{"formula": "Au3Sc2Y", "sg": "P4/mmm, no. 123", "xc": "DFT (PBEsol)", "volume [Å³/atom]": 20.0}
{"formula": "C2GePb", "sg": "P3m1, no. 156", "case": "at p = 2 GPa", "xc": "rev-vdW-DF2", "volume [Å³/atom]": 15.1}
{"formula": "CdS3Sn2", "sg": "I4/mmm, no. 139", "case": "I4/mmm-ordered", "xc": "DFT (PBEsol)", "volume [Å³/atom]": 22.6}
{"formula": "AlCu2Ga5Ir2Ni2", "sg": "I4mm, no. 107", "case": "at p = 8 GPa", "xc": "DFT (r2SCAN)", "volume [Å³/atom]": 12.5}
{"formula": "Ir2NpSi2", "sg": "P4/nmm, no. 129", "case": "uniaxially strained by +2.25% along [001]", "xc": "PET-OMat-S (machine-learned potential)", "remark": "not the ground state", "volume [Å³/atom]": 17.0}
{"formula": "CrFePt6", "sg": "P4/mmm, no. 123", "case": "-0.8% isotropic strain within the (110) plane", "xc": "MACE-MPA-0 (machine-learned potential)", "volume [Å³/atom]": 14.9}
{"formula": "C4H8N10O8", "sg": "P-1, no. 2", "xc": "vdW-DF2", "volume [Å³/atom]": 10.1, "measured": "volume = 9.79 Å³/atom (296 K, diffraction)"}
{"formula": "GeS6Sn2", "sg": "R-3, no. 148", "xc": "optPBE-vdW", "volume [Å³/atom]": 23.1}
{"formula": "C2Ti5W", "sg": "Pm, no. 6", "xc": "DFT (PBEsol)", "volume [Å³/atom]": 13.9}
{"formula": "AlN3Ti4 MAX phase", "case": "+3% isotropic strain within the (10-10) plane", "xc": "LDA+U", "volume [Å³/atom]": 11.5, "measured": "unstrained AlN3Ti4 (P63/mmc): volume = 11.33 Å³/atom (diffraction)"}
{"formula": "ReS4V", "sg": "R3m, no. 160", "xc": "rev-vdW-DF2", "volume [Å³/atom]": 16.6}
{"formula": "BLiSe2", "sg": "I-42d, no. 122", "case": "uniaxially strained by -0.5% along [001]", "xc": "DFT (PBEsol)", "volume [Å³/atom]": 17.4}